Computed values

| Formula | Space group | System | experiment | Theory | Result |
|---|---|---|---|---|---|
| Bi7Cs3O9Te3 | P-3, no. 147 | - | - | r²SCAN | shear modulus 8 GPa; Young's modulus 20 GPa |
| yttrium sulphate (Y2(SO4)3) | R-3c, no. 167 | - | - | PBEsol, at the ground state's structure | estimated depth of Ce³⁺'s 5d level below the conduction band 1.41 eV |
| Ti24Li11N36 | Cmm2, no. 35 | H_i defect | - | r²SCAN | binding energy of one added H atom 0.23 eV; volume that one added H atom takes up 1.9 Å³; change of the cell's net moment with one H atom added 0.00 μB |
| 1T-molybdenum(IV) sulfide | - | - | MoS2 (R3m): volume 17.73 Å³/atom (diffraction) | r2SCAN+D4 | volume 18.0 Å³ per atom |
| orthorhombic NGO | - | nonmagnetic calculation | - | r²SCAN | energy of formation -2.93 eV per atom |
| MoO3 | Ama2 | - | MoO3 (orthorhombic alpha-MoO3, Pnma): smallest direct gap 3.2 eV (nanostructure, diffuse reflectance spectroscopy) | HSE | computed least direct gap 4.57 eV |
| CuMg31Ti7NbN32 | P1 | - | - | r2SCANh | energy of formation -1.14 eV per atom |
| Ga23GdB8N32 | P1, no. 1 | - | - | r²SCAN | energy of formation -0.65 eV per atom |
| PaOI3 | C2/m, no. 12 | (30-1) surface | - | r2SCAN+rVV10 | surface energy 0.12 J/m² |
| Rh2O3(II)-type chromic oxide | - | - | Cr2O3 (corundum, R-3c): ordered moment 2.8 μB (for Cr, neutron diffraction) | r²SCAN | largest atomic moment 2.34 μB; magnetisation 0.00 T; lead of parallel spins over the best other order -36 meV per magnetic atom |
| Cd2ThSiP4 | I-42m, no. 121 | - | - | r²SCAN | bulk modulus 78 GPa |
| CaPoO3 | Pnma | - | - | HSE | computed band gap 4.41 eV |
| Ca3TeSeS | Imm2 | - | - | r2SCAN+rVV10 | bulk modulus 51 GPa |
| NbV26N27 | P-6m2 | - | - | r²SCAN | net moment 0.00 μB per atom |
| AlIn7Ba4Te16 | Pm, no. 6 | - | - | r2SCAN+rVV10 | net moment 0.00 μB per atom |
| AlAuTi | P63/mmc, no. 194 | (0001) surface | - | r²SCAN | work function 3.59 eV |